NaBa4Sb3O12 (Im-3m): theory against experiment

Lattice constant a. Calculations give 8.186 Å with DFT-LDA, 8.398 Å with DFT (PBE), 8.273 Å with r2SCANh, 8.329 Å with PBE+D3, 8.47 Å with revPBE, 8.208 Å with HSEsol, 8.278 Å with DFT (PBEsol), 8.3 Å with r2SCAN meta-GGA, 8.288 Å with HSE06 hybrid DFT, 8.198 Å with HSE06+D3, 8.285 Å with PBE0, 8.237 Å with r2SCAN0, 8.506 Å with BLYP and 8.269 Å with r2SCAN+D3. In the lab it is 8.221 Å (cubic) and 8.278 Å (298 K, diffraction).

Static dielectric constant. Calculations give 21.4 with r2SCAN+D3, 26.8 with PBE+D3, 21 with r2SCAN+rVV10, 26.7 with revPBE+D3, 26.9 with HSE06 hybrid DFT, 26.8 with DFT (PBEsol), 23.4 with DFT-LDA, 21.2 with HSE06+D3, 26.4 with PBE0, 22.7 with r2SCAN meta-GGA, 22.3 with r2SCANh, 44.9 with BLYP, 41.3 with revPBE and 32.9 with DFT (PBE). Measurements give 14.8 (cubic, at 1 MHz).

Volume. Calculations give 14.16 Å³/atom with r2SCANh, 14.22 Å³/atom with PBE0, 14.8 Å³/atom with DFT (PBE), 13.77 Å³/atom with HSE06+D3, 14.18 Å³/atom with DFT (PBEsol), 14.13 Å³/atom with r2SCAN+rVV10, 14.18 Å³/atom with r2SCAN+D4, 14.3 Å³/atom with r2SCAN meta-GGA, 13.97 Å³/atom with r2SCAN0, 13.72 Å³/atom with DFT-LDA, 15.39 Å³/atom with BLYP, 15.33 Å³/atom with RPBE, 14.13 Å³/atom with r2SCAN+D3 and 14.23 Å³/atom with HSE06 hybrid DFT. In the lab it is 14.18 Å³/atom (298 K, diffraction).

Density. Calculations give 6.59 g/cm³ with HSE06 hybrid DFT, 6.64 g/cm³ with r2SCAN+rVV10, 6.33 g/cm³ with DFT (PBE) and 6.56 g/cm³ with r2SCAN meta-GGA. Measurements give 6.65 g/cm³ (cubic).